First-principles data

Within optB88-vdW, terbium iron garnet (Fe₅Tb₃O₁₂) is found to have an elastic constant C33 of 251 GPa, an elastic constant C44 of 68.2 GPa and an elastic constant C66 of 68.2 GPa.

Measurements on TmPO4 (I41/amd) find a C44 of 67 GPa (zircon, earlier measurement) and a C66 of 16 GPa (zircon, earlier measurement). zircon-type TmPO₄ was studied in vdW-DF-cx, where its elastic constant C33 equals 386 GPa, its elastic constant C44 equals 83.4 GPa and its elastic constant C66 equals 20.7 GPa.

Experimentally, Pt (Fm-3m) has a shear modulus of 61 GPa (polycrystal, 291 K, pure, cast), a Young's modulus of 173 GPa (293 K, 99.9% Pt), a Poisson's ratio of 0.38 (293 K), a C11 of 347 GPa (fcc) and a C12 of 250 GPa (single crystal). face-centered cubic Pt was studied in LDA, where its isotropic shear modulus equals 66.6 GPa, its isotropic Young's modulus equals 186 GPa, its isotropic Poisson's ratio equals 0.399, its elastic constant C11 equals 380 GPa, its elastic constant C12 equals 272 GPa and its elastic constant C13 equals 272 GPa.

Experimentally, Pb5S2I6 (C2/m) has a volume of 35.26 Å³/atom (diffraction). Pb₅S₂I₆ (C2/m, #12) was studied in PBE, where its volume equals 39.1 Å³ per atom.

In the lab, CuCrO2 (R-3m) shows a C11 of 242 GPa (experimental value quoted from Aktas et al.). Within revPBE+D3, CuCrO2 (R-3m) is found to have an isotropic shear modulus of 50.2 GPa, an isotropic Young's modulus of 136 GPa, an isotropic Poisson's ratio of 0.351, an elastic constant C11 of 191 GPa, an elastic constant C12 of 71.4 GPa and an elastic constant C13 of 140 GPa.

Lu₅In₃ intermetallic (P6₃/mcm, #193) was studied in optB88-vdW, where its volume equals 26.7 Å³ per atom.

In experiments on GdPd (Cmcm), a = 3.736, b = 10.55, c = 4.548 Å (diffraction, on the paper's own axes). Within vdW-DF2, GdPd intermetallic (Cmcm, #63) is found to have a lattice constant a of 3.930 Å, a lattice constant b of 11.115 Å and a lattice constant c of 4.632 Å.

Measurements on EuB6 (Pm-3m) find a C11 of 415 GPa (single crystal, 200 K, ultrasonic) and a C12 of 42 GPa (single crystal, 200 K, ultrasonic). Within BEEF-vdW, the europium boride EuB₆ (Pm-3m, #221) is found to have an isotropic shear modulus of 107 GPa, an isotropic Young's modulus of 260 GPa, an isotropic Poisson's ratio of 0.211, an elastic constant C11 of 428 GPa, an elastic constant C12 of 10.6 GPa and an elastic constant C13 of 10.6 GPa.